Computed values

| crystal | symmetry | case | experiment | theory | remark | result |
|---|---|---|---|---|---|---|
| Co3Cu4 | I4mm, tetragonal | - | - | r2SCAN meta-GGA | - | DOS within ~0.2 eV of EF 0.583 states/eV per atom; electron spin polarization in an energy window around EF -55.09 %; maximum atom-resolved spin moment 1.958 μB |
| (100) KAuBr3 surface | C2/m, monoclinic | 16.2 Å thick film | - | r²SCAN+SOC | doubtful: it includes the strain energy of another functional's geometry | specific surface energy 0.16 J/m^2 |
| Ni5Al2Ge | C2/m, monoclinic | substitutional Si on the Ge site (Si_{Ge}), site fraction 1/4 | - | r2SCAN meta-GGA | - | DOS within ~0.4 eV of EF 0.551 states/eV per atom |
| SrSc4Zn5 | P4/mmm | (101) surface, 10.0 Å film | - | r²SCAN+SOC | - | electron work function 3.39 eV |
| CaMgZn2Se4 | Amm2 | - | - | MGGAC | - | conduction-band effective mass 0.24 m_0 |
| In4Ga3Sb7 | R3, rhombohedral | neutral Sb-site vacancy (V_{Sb}) (site 1 of 3), supercell size: 28 atoms | - | HISS | doubtful | M_tot per cell 1 μB |
| Ag2CuTaTe4 | P-42m, tetragonal | - | - | GGA-PBEsol | - | length of lattice vector a 6.256 Å; length of lattice vector c 5.947 Å; theoretical density 6.926 g/cc; average nearest-neighbor distance ⟨dNN⟩ 2.611 Å; average distance from Ag to its 4 nearest neighbors 2.729 Å |
| SrNiF6 | R-3m, rhombohedral | - | volume = 12.02 Å³/atom (diffraction) | PBEsol+U | - | cell volume per atom 12.2 Å³/atom |
| MoSi2-type Ti2Pd | - | - | - | HSE06 hybrid DFT | - | DOS within ~0.2 eV of EF 0.456 states/eV per atom; avg. Fermi velocity vF 5.683 10⁵ m/s |
| SrPdRhGe2 | P4/nmm | neutral N interstitial, 30-atom cell, from the pure elements | - | PET-OMat-S (machine-learned potential) | - | formation energy E_f 1.02 eV |
| RbPO3 | P21/c, monoclinic | substitutional Cs on the Rb site (Cs_{Rb}), site fraction 1/8 | - | vdW-DF-cx | doubtful: it includes the strain energy of another functional's geometry | energy of substitution -0.01 eV |
| LaCuPdSb2 | P4/nmm, tetragonal | neutral Cu-on-Sb antisite (Cu_{Sb}) (4-fold site), supercell size: 40 atoms | - | HSE06 hybrid DFT | - | DOS within ~0.4 eV of EF 0.327 states/eV per atom |